formula; space group; case; theory; remark; result; experiment
AgAlGeSe4; I-4, #82; -; hybrid DFT (HSE06); -; calculated band gap 2.42 eV; AgAlGeSe4 (phase not stated): band gap = 2.02 eV
V4Nb2MoWSe16; Amm2; -; r2SCAN+rVV10; -; average volume per atom 21.0 A^3/atom; -
GaAl2B2P5; R3m, #160; -; DFT (r2SCAN); -; electron effective mass 0.39 m₀; -
MgCd2Hg2Te5 (magnesium cadmium mercury telluride); I-4m2, #119; -; hybrid DFT (HSE06); -; average volume per atom 35.0 A^3/atom; -
PbCd3S3Te; R3m; -; MACE-MPA-0 (machine-learned potential); -; formation energy from the elements -0.50 eV/atom; -
HfPtSSe3; Pm, #6; -; HSE06+D3; -; average volume per atom 22.5 A^3/atom; -
TiMo2NiSi4; Pm; -; DFT (PBEsol); -; "mass per unit volume 6.317 g cm⁻³; ⟨d_NN⟩ 2.397 Å; lattice constant a 4.789 Å; b lattice parameter 3.917 Å; lattice parameter c 5.844 Å; conventional unit cell angle β 99.94 degrees"; -
BaCuSeF; P4/nmm, #129; -; DFT (LDA); -; average volume per atom 19.0 A^3/atom; -
distorted 1T-NbTe2; -; -; optB88-vdW; -; density of states within about 0.2 eV of the Fermi energy 0.423 states/eV per atom; -
Ti4NO; I41md, #109; -; DFT (PBEsol); -; lowest zone-center optical phonon frequency (negative if imaginary) 45.46 cm⁻¹; -
epsilon-O; C2/m, #12; 6 GPa; rev-vdW-DF2; -; "lattice constant a 7.777 Å; b lattice parameter 5.632 Å; lattice parameter c 3.867 Å; mass per unit volume 2.763 g cm⁻³"; O (solid) at ambient pressure: density = 1.568 g/cm³ (0 K)
RbCrS2 (rubidium chromium sulfide); C2/c, #15; -; hybrid DFT (HSE06); doubtful: it relaxed to a cell whose proportions differ from the given one's by over 8%; formation energy from the elements -1.02 eV/atom; -
La-Ru-Co-In compound La2Ru3CoIn4; P-4m2, #115; -; DFT (r2SCAN); -; "mass per unit volume 8.282 g cm⁻³; ⟨d_NN⟩ 2.741 Å; lattice constant a 4.702 Å; lattice parameter c 9.967 Å; ⟨d_NN⟩ (In site, 5-fold coordination) 2.634 Å"; -
CsRb2Ag3As2 (cesium rubidium silver arsenide); R-3m, #166; ε_biax = -4.5% in the (0001) plane, all other strains zero; DFT (PBEsol); -; calculated band gap 0.81 eV; -
rhombohedral Al4C3; R-3m, #166; -; hybrid DFT (HSE06); -; calculated band gap 2.18 eV; band gap = 2.0 eV (approximate value)
CrPSiO; Pmc21, #26; ↑↑↓↓ spin order; DFT (r2SCAN); -; calculated band gap 0.00 eV; -
ScNb2In3; Cmmm; -; DFT (PBEsol); -; formation energy from the elements -0.14 eV/atom; -
Er2TeS; R-3m, #166; -; DFT (PBEsol); doubtful; formation energy from the elements -1.92 eV/atom; -
Ba2CaMgCd2P2As2; Cm, #8; -; hybrid DFT (HSE06); -; formation energy from the elements -0.95 eV/atom; -
Pt-Au compound Pt5Au; P4/mmm, #123; -; vdW-DF-cx; -; average volume per atom 15.5 A^3/atom; -
LaCoGe (lanthanum cobalt germanide); P4/nmm, #129; (001)-plane biaxial strain: -2.25%; DFT (PBEsol); -; ε_zz (z normal to the (001) plane) 2.847 %; -
Au2SnSb (gold tin antimonide); P4/mmm, #123; +1.6% uniaxial strain parallel to [110]; PET-MAD-S 1.6 (machine-learned potential); -; "strain-induced change in total energy 1.896 meV/atom; uniaxial stress σ (positive in tension) 1.648 GPa"; -
CsNaOsO4 (cesium sodium osmium oxide); I-4, #82; +1% uniaxial strain parallel to [001]; GLLB-SC; -; calculated band gap 2.19 eV; -
Mn2B (manganese boride); I4/mcm, #140; 6 GPa; SCAN; -; density of states within about 0.2 eV of the Fermi energy 0.754 states/eV per atom; -
LuNiPb; P63mc; at 4 GPa; TM; -; density of states within about 0.2 eV of the Fermi energy 0.697 states/eV per atom; -
HfPdSi; Pnma; +3% biaxial strain in the (001) plane; DFT (r2SCAN); -; average volume per atom 16.6 A^3/atom; unstrained HfPdSi (Pnma): volume = 16.05 Å³/atom (diffraction)
Sc-Ag-Hg compound Sc3Ag2Hg; P4/mmm, #123; -; hybrid DFT (HSE06); -; formation energy from the elements -0.38 eV/atom; -
Al3In2As2Sb3; Cm; -; DFT (PBEsol); -; calculated min. direct gap 0.547 eV; -
YbPdAs (ytterbium palladium arsenide); P-62m, #189; -; hybrid DFT (HSE06); doubtful: the pseudopotential, basis or grid may have caused an error; density of states within about 0.2 eV of the Fermi energy 0.357 states/eV per atom; -
LaTlSe2 (lanthanum thallium selenide); R-3m, #166; -; PET-OMat-S (machine-learned potential); -; "elastic constant C44 20.37 GPa; polycrystalline Poisson's ratio ν (Hill average) 0.271; polycrystalline P-wave velocity 3.038 km/s; transverse wave speed c_T in a polycrystalline solid 1.704 km/s; Debye temperature derived from elastic moduli 176.5 K"; -
C10H8Br2F2Sb2Pd; P-1, #2; -; r2SCAN+rVV10; doubtful: it includes the strain energy of another functional's geometry; formation energy from the elements -0.04 eV/atom; -
MnTiBr6 (manganese titanium bromide); R-3, #148; -; LDA+U; -; net magnetization 0.62 Bohr magnetons per atom; -